First-principles data

Fe2MnAl in #139 by r2SCAN => mean atomic volume 12.7 Å³/atom
tungsten monoboride (WB) in #141 by r2SCAN => mean atomic volume 14.6 Å³/atom
Bi8CoSi7O28 in P1 by r2SCAN => mean atomic volume 14.0 Å³/atom
Zr3CoGa3 in #12 by r2SCAN => mean atomic volume 17.9 Å³/atom
CaB2C2 in #140 by HSE06+D3 => mean atomic volume 10.2 Å³/atom
Ca8Mg8SbO4(AsO4)7F8 in C2 by r2SCANh => mean atomic volume 12.2 Å³/atom
Sr2PbN2 in #135 by r2SCAN => mean atomic volume 20.8 Å³/atom
PbSnTe2 in #166 by r2SCAN+rVV10 => mean atomic volume 33.0 Å³/atom
La36W5TeO72 in P-1 by r2SCAN => mean atomic volume 16.1 Å³/atom
Cu2ZrSn in Fm-3m by r2SCAN => mean atomic volume 16.4 Å³/atom
CaRh2P2 in #139 by r2SCAN => mean atomic volume 15.6 Å³/atom
Ga24RuB7N32 in #1 by r2SCAN => mean atomic volume 10.3 Å³/atom
HfZr4N6 in C2/m by PBEsol => mean atomic volume 12.5 Å³/atom
potassium hexafluorohafnate (K2HfF6) in #15 by r2SCAN => mean atomic volume 14.2 Å³/atom
V4Ge2C in #55 by r2SCAN => mean atomic volume 12.8 Å³/atom
Ce4Te3 in #220 by r2SCAN+rVV10 => mean atomic volume 30.7 Å³/atom
Sc2Mn3RhSi4 in #115 by r2SCAN => mean atomic volume 15.0 Å³/atom
ordered Ga0.2Al0.8Sb in #44 by HSE06+D3 => mean atomic volume 28.1 Å³/atom
Gd6MnPo2 in #189 by r2SCAN => mean atomic volume 30.0 Å³/atom
Ba7SnW16O48 in #8 by r2SCAN+U => mean atomic volume 15.6 Å³/atom
Sc30Ge40N in #38, no spin by r2SCAN => mean atomic volume 18.8 Å³/atom
YAg2Zn3 in P6/mmm by r2SCAN => mean atomic volume 17.9 Å³/atom
wurtzite boron phosphide by HSE06 => mean atomic volume 11.6 Å³/atom; vs experimental value: BP (F-43m): volume 11.77 Å³/atom (diffraction)
Fe3Ir in Fm-3m by r2SCAN => mean atomic volume 12.7 Å³/atom
BaCaBi3 in #52 by r2SCAN+rVV10 => mean atomic volume 34.9 Å³/atom
Ag16Cu8RuP7Se32 in #1 by r2SCAN => mean atomic volume 22.9 Å³/atom
SrGaP in #62 by HSE06 => mean atomic volume 24.3 Å³/atom
NdMgGa in #189 by r2SCAN => mean atomic volume 24.2 Å³/atom; vs experimental value: volume 24.05 Å³/atom (diffraction)
NaPb3Cl7 in #63 by r2SCAN+rVV10 => mean atomic volume 28.8 Å³/atom
Sn16O31S in Fmm2 by r2SCANh => mean atomic volume 12.2 Å³/atom
Ti5Al2C2N in #166 by r2SCAN => mean atomic volume 12.9 Å³/atom
Gd7Ti8O26 in #1 by r2SCAN+U => mean atomic volume 13.0 Å³/atom